Calculated properties

According to GGA-PBE, Mg3ScAg4 (Im-3m) has a lattice constant a of 6.740 Å, a density of 5.959 g/cm³ and a mean distance to the nearest neighbour of 2.918 Å.

At the r²SCAN level, HfZrO4 (P-4m2) (at 3 GPa) shows a lattice constant a of 3.568 Å, a lattice constant c of 5.162 Å, a density of 8.431 g/cm³ and a mean distance to the nearest neighbour of 2.063 Å.

At the GGA-PBEsol level, Ba3B2As4 (P212121) shows a lattice constant a of 4.766 Å, a lattice constant b of 13.49 Å, a lattice constant c of 16.89 Å, a density of 4.483 g/cm³, a mean distance to the nearest neighbour of 2.299 Å and a shortest distance from B to its first shell of neighbours of 1.862 Å.

Experimentally, unstrained SiO2 (amorphous, fused quartz glass) has a density of 2.2 g/cm³ (293 K). At the GGA-PBEsol level, SiO2 (C2/c) (-1.5% uniaxial strain along [010]) shows a lattice constant a of 8.955 Å, a lattice constant b of 4.898 Å, a lattice constant c of 8.806 Å, a density of 2.239 g/cm³, a mean distance to the nearest neighbour of 1.615 Å and a shortest distance from O to its first shell of neighbours of 1.610 Å.

According to GGA-PBE, Hf2Zr2N3 (R3m) has a lattice constant a of 3.217 Å, a lattice constant c of 31.91 Å, a density of 10.13 g/cm³, a mean distance to the nearest neighbour of 2.265 Å, a shortest distance from N to its first shell of neighbours of 2.229 Å and a longest distance from N to its first shell of neighbours of 2.312 Å.

According to GGA-PBE, Y2ScInN4 (R3m) (biaxially strained by -3% in the (0001) plane) has a lattice constant a of 3.285 Å, a lattice constant c of 33.12 Å, a density of 6.335 g/cm³, a mean distance to the nearest neighbour of 2.325 Å, a shortest distance from In to its first shell of neighbours of 2.331 Å and a longest distance from In to its first shell of neighbours of 2.357 Å.

Experimentally, ScNi2Si2 (I4/mmm) has a = 3.806, c = 9.579 Å (tetragonal). At the GGA-PBEsol level, ScNi2Si2 (I4/mmm) shows a lattice constant a of 3.774 Å, a lattice constant c of 9.527 Å, a density of 5.349 g/cm³ and a mean distance to the nearest neighbour of 2.382 Å.

In the lab, Rb2Cr2O7 (C2/c) shows a = 13.33, b = 7.55, c = 7.73 Å (X-ray diffraction, on the paper's own axes). In the lab, unstrained Rb2Cr2O7 (triclinic, P-1) shows a density of 3.25 g/cm³ (single crystal, X-ray density, X-ray diffraction). At the LDA level, Rb2Cr2O7 (C2/c) (-1.5% axial strain in the [010] direction) shows a lattice constant a of 12.93 Å, a lattice constant b of 7.207 Å, a lattice constant c of 7.501 Å, a density of 3.680 g/cm³, a mean distance to the nearest neighbour of 1.834 Å and a shortest distance from Rb to its first shell of neighbours of 2.770 Å.

In experiments on CaSnO3 (perovskite type, Pnma) at ambient pressure, the density is 5.572 g/cm³ (X-ray cell volume). According to LDA, CaSnO3 (R3m) (at 4 GPa) has a lattice constant a of 5.580 Å, a lattice constant c of 6.990 Å, a density of 5.466 g/cm³, a mean distance to the nearest neighbour of 2.054 Å, a shortest distance from O to its first shell of neighbours of 1.970 Å and a longest distance from O to its first shell of neighbours of 2.021 Å.

According to GGA-PBE, CdZnSeTe (P3m1) (biaxially strained by +0.75% in the (11-20) plane) has a lattice constant a of 4.379 Å, a lattice constant c of 7.204 Å, a density of 5.373 g/cm³, a mean distance to the nearest neighbour of 2.589 Å, a shortest distance from Zn to its first shell of neighbours of 2.496 Å and a longest distance from Zn to its first shell of neighbours of 2.684 Å.

At the PBE+U level, Ni3Nb2O8 (C2/c) shows a lattice constant a of 9.689 Å, a lattice constant b of 6.648 Å, a lattice constant c of 9.539 Å and a β of the conventional cell of 107.7 °.

When unstrained KLuS2 (R-3m) is measured, a = 3.947 Å. According to r²SCAN, KLuS2 (R-3m) (-1.5% biaxial strain in the (10-10) plane) has a lattice constant a of 3.962 Å, a lattice constant c of 21.58 Å, a density of 4.781 g/cm³, a mean distance to the nearest neighbour of 2.798 Å, a shortest distance from K to its first shell of neighbours of 3.126 Å and a longest distance from K to its first shell of neighbours of 3.134 Å.

According to PBE+U, Fe2BiSb2O7 (P2_1) has a lattice constant a of 5.938 Å, a lattice constant b of 5.864 Å, a lattice constant c of 9.908 Å and a β of the conventional cell of 104.4 °.

At the GGA-PBEsol level, ordered W0.5Mo0.5O3 (P4/nmm) (biaxially strained by -1.5% in the (001) plane) shows a lattice constant a of 5.223 Å, a lattice constant c of 8.069 Å, a density of 5.670 g/cm³, a mean distance to the nearest neighbour of 1.802 Å, a shortest distance from O to its first shell of neighbours of 1.722 Å and a longest distance from O to its first shell of neighbours of 1.883 Å.

At the GGA-PBE level, DyNiPb4 (Cmcm) shows a lattice constant a of 4.318 Å, a lattice constant b of 21.90 Å and a lattice constant c of 6.741 Å.

According to rev-vdW-DF2, GeBi2Sb2Te7 (P3m1) has a lattice constant a of 4.346 Å, a lattice constant c of 23.82 Å, a density of 6.934 g/cm³ and a mean distance to the nearest neighbour of 3.055 Å.